First-principles data

According to HSE06@PBE, β-diantimony tetroxide (C2/c) (under uniaxial strain of +3% in the [100] direction, other dimensions fixed) has a calculated smallest direct gap of 3.214 eV. As measured, unstrained SbO2 (Pna21) has a band gap of 3.26 eV (powder, UV-vis absorption at room temperature). At the HSE06@PBE level, KLaS4Si (P21/m) shows a calculated smallest direct gap of 3.845 eV. At the DFT-r2SCAN level, cubic perovskite barium stannate shows a calculated smallest direct gap of 1.988 eV. Experimentally, BaSnO3 (Pm-3m) has a smallest direct gap of 3.1 eV (cubic perovskite, single crystal, optical transmission). At the DFT-r2SCAN level, Mg4O7Zn3 (R-3m) shows a calculated smallest direct gap of 2.672 eV. At the HSE06@PBE level, GaAlAsP (Cm) (+3% uniaxial strain along [100], other dimensions held) shows a calculated smallest direct gap of 2.056 eV. According to revPBE, cubic perovskite lead metastannate (Pm-3m) has a calculated smallest direct gap of 1.901 eV. In experiments on PbSnO3 (Fd-3m), the band gap is 2.8 eV (powder, UV-vis diffuse reflectance). According to DFT-PBE, Be3HgS4 (Pm) (4.5 GPa) has a calculated smallest direct gap of 1.899 eV. According to DFT-PBEsol, glaserite-type BaMgNa2O8P2 (P-3m1) has a calculated smallest direct gap of 5.013 eV.